Task: estimate the PBE0@PBE result for ordered Mg$_{0.5}$Zn$_{0.5}$O (No. 160) (0.5 GPa).
Answer: calculated smallest direct gap 4.200 eV
Experimentally, Mg0.5Zn0.5O (alloy, P63mc) has a band gap of 4.5 eV (film).

Task: estimate the DFT (PBE) result for InAlP2 (P3m1) (-0.5% biaxial strain in the (0001) plane).
Answer: calculated band gap 1.3 eV
When In0.5Al0.5P (zincblende random alloy, F-43m) is measured, the smallest direct gap is 2.6 eV (film, low-temperature optical absorption).